Calculated properties

Task: estimate the DFT-r2SCAN result for ordered Ba0.5Sr0.5Au (space group P4/mmm, No. 123).
Answer: mean atomic volume 29.7 Å3/atom

Task: estimate the AM05 result for MoCu3 (space group Pm-3m) (remark: not the ground state).
Answer: mean atomic volume 12.7 Å3/atom

Q: What does PET-MAD-S 1.6 (machine-learned potential) give for BaZnOPo (space group P63mc, No. 186)?
A: The mean atomic volume is 26.6 Å3/atom.

Task: estimate the DFT-PBEsol result for Ba2ZnAl (space group R3m, No. 160).
Answer: mean atomic volume 38.3 Å3/atom

Q: What does DFT (LDA) give for beryllium dicarbide (space group P42/mnm, No. 136)?
A: The mean atomic volume is 9.0 Å3/atom.

Task: estimate the r2SCAN+SOC result for CdMgSe2 (space group Pmc21).
Answer: mean atomic volume 27.5 Å3/atom

Q: What does DFT (LDA) give for BiSF (space group Pnma, No. 62)?
A: The mean atomic volume is 17.9 Å3/atom.

Task: estimate the PET-OMat-S (machine-learned potential) result for wurtzite cadmium(II) selenide (space group P63mc, No. 186) (-1% equibiaxial strain in (10-10)).
Answer: mean atomic volume 29.6 Å3/atom
Experimentally, unstrained CdSe (P63mc) has a volume of 28.05 Å³/atom (diffraction).

Q: What does PET-OMat-S+D3(BJ) (machine-learned potential) give for ceria (ceric oxide) (space group Fm-3m, No. 225) (+2% equibiaxial strain in (001))?
A: The mean atomic volume is 13.7 Å3/atom.
In experiments on unstrained CeO2 (Fm-3m), the volume is 13.18 Å³/atom (298 K, diffraction).

Task: estimate the DFT-PBEsol result for alpha-cristobalite germanium(IV) oxide (space group P41212, No. 92) (ε_[100] = +0.75%, uniaxial).
Answer: mean atomic volume 15.0 Å3/atom
When unstrained GeO2 (P42/mnm) is measured, the volume is 9.23 Å³/atom (diffraction).

Q: What does DFT-HSE06 give for Y4VP2Se (space group P2/m, No. 10)?
A: The mean atomic volume is 24.0 Å3/atom.

Q: What does PET-OMat-S (machine-learned potential) give for Sc3In2Al2N7 (space group R-3m) (-2% biaxial strain in the (0001) plane)?
A: The mean atomic volume is 10.7 Å3/atom.

Task: estimate the DFT-HSE06 result for ordered Hg0.5Zn0.5Te (space group R3m, No. 160).
Answer: mean atomic volume 32.1 Å3/atom

Task: estimate the DFT-HSE06 result for NbWAsP (space group Imm2, No. 44).
Answer: mean atomic volume 15.7 Å3/atom

Q: What does DFT-PBEsol give for ordered PbBeS0.5Se1.5 (space group P3m1, No. 156)?
A: The mean atomic volume is 24.1 Å3/atom.

Task: estimate the DFT-HSE06 result for ordered AgGa1.5Al1.5 (space group R32, No. 155).
Answer: mean atomic volume 17.4 Å3/atom

Task: estimate the MACE-MPA-0 (machine-learned potential) result for Ba3PtO4 (space group I4/mmm).
Answer: mean atomic volume 19.1 Å3/atom

Q: What does PET-MAD-S 1.6 (machine-learned potential) give for YNbSe4 (space group C2/c, No. 15) (+1% equibiaxial strain in (010))?
A: The mean atomic volume is 25.2 Å3/atom.

Task: estimate the PET-OMat-S (machine-learned potential) result for boron antimonide (space group R-3m, No. 166).
Answer: mean atomic volume 18.8 Å3/atom

Task: estimate the DFT-r2SCAN result for CaZnSi (space group C2/m, No. 12).
Answer: mean atomic volume 19.6 Å3/atom

Task: estimate the DFT-PBEsol result for ordered Ge0.125Si0.875 (space group Cm, No. 8) (-0.8% equibiaxial strain in (001)).
Answer: mean atomic volume 20.2 Å3/atom

Q: What does MACE-MPA-0 (machine-learned potential) give for BaSrLaRuO6 (space group R3) (-1.5% uniaxial strain along [11-20]) (remark: not the ground state)?
A: The mean atomic volume is 15.6 Å3/atom.

Task: estimate the DFT-r2SCAN result for ordered Ge0.1Sn0.9 (space group R3m, No. 160) (+3% equibiaxial strain in (0001)).
Answer: mean atomic volume 35.6 Å3/atom

Task: estimate the DFT-PBEsol result for yttrium indate (space group P63/mmc, No. 194).
Answer: mean atomic volume 14.0 Å3/atom
When YInO3 (P63cm) is measured, the volume is 13.86 Å³/atom (diffraction).

Q: What does HSE03 give for RuNi2Cu (space group P-6m2) (+1% biaxial strain in the (11-20) plane)?
A: The mean atomic volume is 11.9 Å3/atom.

Task: estimate the PET-OMAD-S (machine-learned potential) result for Ga2Te5 (space group I4/m).
Answer: mean atomic volume 30.0 Å3/atom

Q: What does PET-OMat-S (machine-learned potential) give for calcium wolframate (space group I41/a, No. 88) (under an applied pressure of 12 GPa)?
A: The mean atomic volume is 12.0 Å3/atom.
Measurements on CaWO4 (I41/a) at ambient pressure find a volume of 13.03 Å³/atom (diffraction).

Q: What does DFT-r2SCAN give for MnCu5 (space group Cmmm, No. 65)?
A: The mean atomic volume is 12.0 Å3/atom.

Task: estimate the SevenNet-l3i5 (machine-learned potential) result for Ga7P3As3Sb (space group R3m).
Answer: mean atomic volume 23.2 Å3/atom

Q: What does mBEEF give for YTi2Ru3 (space group P4/mmm, No. 123)?
A: The mean atomic volume is 15.9 Å3/atom.

Task: estimate the DFT-HSE06 result for Ta3Rh5 (space group Cmmm) (-1.6% biaxial strain in the (001) plane).
Answer: mean atomic volume 14.9 Å3/atom

Q: What does DFT-PBEsol give for In4AlPSb4 (space group R3m)?
A: The mean atomic volume is 31.6 Å3/atom.